Simulation summary

ordered Zr₀.₅Ti₀.₅S₂ (P4̄m2), at 16 GPa by DFT (LDA) → atomic volume 16 Å^3/atom
Co₃NiSi₄ (R3), +1.5% biaxial strain in the (0001) plane by GFN1-xTB (tight binding) → atomic volume 12 Å^3/atom
orthorhombic tridymite (silicon dioxide) (C222₁), -1% uniaxial strain along [100] by MACE-MPA-0 (machine-learned potential) → atomic volume 16 Å^3/atom [experiment: unstrained SiO2 (C2221): volume 15.08 Å³/atom (diffraction)]
Ba₂FeTaO₆ (barium iron tantalate) (P4/mmm), +1.2% uniaxial strain along [100] by DFT-PBE (remark: not the ground state) → atomic volume 14 Å^3/atom
Pb₃S₂Se (I4/mmm), +0.8% biaxial strain in the (001) plane by DFT-PBE → atomic volume 28 Å^3/atom
CoFe (P-6m2) by SevenNet-0 (machine-learned potential) → atomic volume 11 Å^3/atom [experiment: CoFe (Pm-3m): volume 11.66 Å³/atom (diffraction)]
AlIn₆P₇ (I4̄m2) by GFN1-xTB (tight binding) → atomic volume 26 Å^3/atom
Mo₂N₇W₅ (P6̄m2), at 4 GPa by DFT-PBEsol → atomic volume 10 Å^3/atom
Ru₂TaTi (P2/m) by r2SCAN+rVV10 → atomic volume 15 Å^3/atom
Ba₃BiCa₃GaO₂ (P4̄m2) by DFT (r2SCAN) → atomic volume 27 Å^3/atom
Ga3AlAs4 (P3m1), +0.75% uniaxial strain along [0001] by DFT-PBEsol → atomic volume 23 Å^3/atom
BaTi3O6 (P4/mmm) by DFT-PBE → atomic volume 12 Å^3/atom